compound	symmetry	system	theory	remark	result	measured
SnPbO3	Amm2	-3.6% biaxial strain in the (001) plane, other dimensions held	DFT (LDA)	-	harmonic mean of the directional hole effective masses 0.639 m_0; mean biaxial stress (tension positive) -16.44 GPa	-
ordered Ga0.5Al0.5As0.5Sb0.5	P3m1	-	PET-MAD-S 1.6 (machine-learned potential)	-	formation energy from the elements -0.37 eV/atom	-
B1 AlN	-	+2% biaxial strain in the (111) plane	DFT-PBE	-	theoretical lowest direct band-gap energy E_dir 4.940 eV	AlN (F-43m): smallest direct gap 5.93 eV (film, spectroscopic ellipsometry)
hafnium zirconium tin selenide HfZr2SnSe8	Cm	-	rev-vdW-DF2	doubtful: it includes the strain energy of another functional's geometry	formation energy from the elements -1.08 eV/atom	-
europium gallium telluride EuGa2Te4	Cccm	-	PBE+U	-	maximum atom-resolved spin moment 6.750 Bohr magnetons	-
Sn3Se4Te2	P-3m1	-	DFT-PBE	doubtful	electronic DOS in a window of about ±0.2 eV centered on the Fermi energy 0.305 states/eV per atom	-
ordered Ca0.5Sr0.5TiO3	Pmm2	-	PBEsol0	-	theoretical bandgap energy 4.28 eV	-
anti-CdCl2-type Cs2O	-	+2.4% biaxial strain in the (0001) plane	PBEsol+D3(BJ)	-	energy difference ΔE with respect to the unstrained lattice 2.762 meV atom⁻¹; mean biaxial stress (tension positive) 0.626 GPa	-
T2-V5B2Si	-	+1.2% uniaxial strain along [100]	optB88-vdW	-	electronic DOS in a window of about ±0.4 eV centered on the Fermi energy 0.506 states/eV per atom	-
ordered W0.5Mo0.5S0.75Se1.25	Pm	+2.4% biaxial strain in the (001) plane	PBE+D3(BJ)	-	volume 19.7 Å3/atom	-
lead titanium niobium oxide Pb2TiNbO6	P4/mmm	at 10 GPa	rev-vdW-DF2	-	electronic DOS in a window of about ±0.2 eV centered on the Fermi energy 0.222 states/eV per atom	-
BiSbTe3	R3m	R3m order with 50% unlike pairs	PET-OMat-S+D3(BJ) (machine-learned potential)	-	formation energy from the elements -0.18 eV/atom	-